With SevenNet-l3i5 (machine-learned potential), we obtain for η-AuSn4 (Ccce) a volume of 26.3 Å³ per atom. When AuSn4 (Aea2) is measured, the volume is 24.84 Å³/atom (diffraction). Calculations on Cs4BiAsO5 (Cm) with r2SCAN yield a volume of 26.7 Å³ per atom. Calculations on MgHf3Ir2NiIn2 (Amm2) with HSE12s yield a volume of 17.9 Å³ per atom. With r2SCAN, we obtain for Ge8S3Se4Te (P4/mmm) a volume of 21.8 Å³ per atom. With r2SCAN, we obtain for WMn2Zn (P4/mmm) (remark: doubtful) a volume of 14.3 Å³ per atom. With r2SCAN, we obtain for SrRu2GeAs (Cm) a volume of 19.3 Å³ per atom. Calculations on Nb5MoMn4 (P4/mmm) with PET-OMat-S (machine-learned potential) yield a volume of 15.0 Å³ per atom. Calculations on NaInHfF6 (P312) (+2% biaxial strain in the (10-10) plane) with PET-MAD-S 1.6 (machine-learned potential) yield a volume of 18.7 Å³ per atom. Calculations on TiIrSi (Pnma) with r2SCAN yield a volume of 14.5 Å³ per atom. With PBEsol, we obtain for MgHg2SSe2 (P3m1) a volume of 21.3 Å³ per atom. With rev-vdW-DF2, we obtain for ordered HfSe1.8Te0.2 (P3m1) ((0001)-plane biaxial strain: -1%) a volume of 24.9 Å³ per atom. With r²SCAN+SOC, we obtain for antiperovskite Ba3SnO ((001)-plane biaxial strain: -3%) a volume of 31.4 Å³ per atom. Measurements on unstrained Ba3SnO (Pm-3m) find a volume of 32.34 Å³/atom (diffraction). With OFR2, we obtain for TiPd2 (I4/mmm) (under 15 GPa) a volume of 14.0 Å³ per atom. Calculations on thiourea (P2_1/c) (under 8 GPa) with PET-MAD-S 1.6+D3(BJ) (machine-learned potential) yield a volume of 8.7 Å³ per atom. When CH4N2S (P21/c) at ambient pressure is measured, the volume is 11.88 Å³/atom (diffraction). Calculations on Y3PdNiCuSi3 (P-6) with r2SCAN yield a volume of 17.7 Å³ per atom. Calculations on K3BiAs6Se12 (P-3) with PBEsol yield a volume of 27.8 Å³ per atom.